Q: What does GGA-PBEsol give for LaRhAs (I41md) (-2.25% biaxial strain in the (001) plane)?
A: The electronic density of states near the Fermi level (within about 0.2 eV) is 0.510 states/eV per atom, the energy difference ΔE with respect to the unstrained lattice is 6.995 meV/atom and the ⟨σ$_∥$⟩ (tension positive) is -2.413 GPa.

Q: What does GGA-PBEsol give for YLuNi2Sb2 (P-4m2) (1 + 1 superlattice)?
A: The atomic volume is 20 Å³/atom.

Q: What does HSE give for hexagonal perovskite CsMgCl$_3$?
A: The computed bandgap energy is 6.6 eV.
When it is measured, the band gap is 8.5 eV.

Q: What does r²SCAN give for ZnSe (R3m, rhombohedral) (+1% isotropic strain within the (0001) plane)?
A: The lowest optical-branch frequency at the BZ center (negative for an imaginary mode) is 44.71 cm-1.

Q: What does r²SCAN give for GaAl$_6$BN$_8$ (F-43m, cubic)?
A: The lowest optical-branch frequency at the BZ center (negative for an imaginary mode) is 204.1 cm-1, the directionally averaged lattice thermal conductivity κ$_L$ at 300 K is 28.15 W/m·K and the average lattice thermal conductivity of the isotopically pure crystal at 300 K is 28.64 W/m·K.

Q: What does r2SCAN+D3(BJ)-ATM give for SrTiN$_2$ (I-42d, tetragonal)?
A: The formation energy per atom is -1.5 eV/atom.

Task: estimate the r²SCAN result for Zn$_6$S$_2$Te$_3$Se (Cm, monoclinic).
Answer: hole effective mass (harmonic mean over directions) 0.281 m0, shear modulus (VRH average) 28.07 GPa, Young's modulus E in the Hill approximation 72.61 GPa, isotropic Poisson ratio (VRH) 0.293 and aggregate compressional wave velocity V$_P$ 4.304 km/s

Task: estimate the HSE result for RbLuTe$_2$ (R-3m, rhombohedral) (using the CsLuTe$_2$ cell parameters).
Answer: computed bandgap energy 2.1 eV